formula	symmetry	system	functional	remark	total magnetic moment per atom [μB per atom]	measured
GaCoGe	P4/nmm	-1.2% biaxial strain in the (001) plane	rSCAN	-	0.2	-
AlB2-type CrB2	P6/mmm	-1% uniaxial strain along [0001]	DFT-PBEsol	-	0.0	-
MnPdP	Pmmn	spins 90° spiral	DFT (LDA)	-	0.0	-
CsCrTe2	R3m	+1% biaxial strain in the (0001) plane, other dimensions held	DD-r2SCANH	-	0.8	-
Ni5S	P-1	on the lattice of Pd5S	DFT-PBEsol	doubtful: the cells may differ in a second way, such as a distortion that only some of them made, so their differences needn't come from the stated change	0.2	-
GaPu	I4/mmm	-	DFT-PBEsol	-	2.7	-
FeAsO4	I41/a	at 6 GPa	DFT-PBEsol	-	0.8	-
FeNi3	Pmmn	-3% biaxial strain in the (001) plane	DFT-HSE06	-	1.4	unstrained FeNi3 (Cu3Au type, Pm-3m): saturation moment per atom = 1.2 μB (0 K, ordered state)
Ga4FeMn3Co8	Pm-3m	-	DFT-r2SCAN	-	1.2	-
RhNi5MnTa	Pmmm	+1.6% uniaxial strain along [010], other dimensions held	DFT-PBEsol	-	0.5	-
PdUSb2	P4/nmm	+3% biaxial strain in the (001) plane	HSE12s	-	0.0	-
RbCrS2O8	P-3	+3.6% shear strain between [0001] and [1-100]	DFT-PBEsol	-	0.2	unstrained RbCrS2O8 (P-3): saturation moment per atom = 0.25 μB (powder, 1.8 K, magnetisation against field)
AgNi8	I4/mmm	-	DFT-PBEsol	-	0.5	-
HgNi6Mn	P4/mmm	-	DFT (LDA)	-	0.5	-
NiPt3	P4/mmm	+0.8% uniaxial strain along [001]	DFT-PBEsol	-	0.4	-
AlCuRbF6	P312	-	rSCAN	-	0.1	-
Cu2GdP2	I4/mmm	-	DFT-r2SCAN	-	1.4	-
VO2(R)	-	+3% uniaxial strain along [110], other dimensions held	DFT-r2SCAN	-	0.3	-
Al4Ni2CoNb	P4/mmm	-	LAK	-	0.2	-
PbGa2Fe5	I4/mmm	-	TASK	-	1.6	-
Ca2CoNi3	C2/m	+2.4% uniaxial strain along [010]	DFT-HSE06	-	0.1	-
Sr2Cu2Cr2TeS5	Pm	on the lattice of Ba2Cu2Cr2TeS5	mBJ	-	0.5	-
Co3Ni	P4/mmm	-	DFT-PBEsol	-	1.4	-
VBaH6	R-3	-	optB88-vdW+SOC	-	0.1	-
Ta2Mo2S3Te5	P3m1	on the lattice of Mo2V2S3Te5	DFT-HSE06	-	0.1	-
CsErSe2	R-3m	on the lattice of CsErS2	DFT-PBEsol	-	0.7	-
Cu3NiCo2	P3m1	-	MGGAC	-	0.7	-
MnGeSe4	C2/m	on the lattice of MnGeS4	DFT-PBEsol	-	0.4	-
TaNb2Cr2N5	Imm2	at 5 GPa	r2SCAN+rVV10	-	0.5	-
VMnAl2	P4/mmm	-	DFT-r2SCAN	-	0.8	-
rocksalt CrC	-	-	DFT-PBEsol	-	0.3	-
GaZnMn4C2	P-6m2	-	PBEsol+SOC	-	1.0	-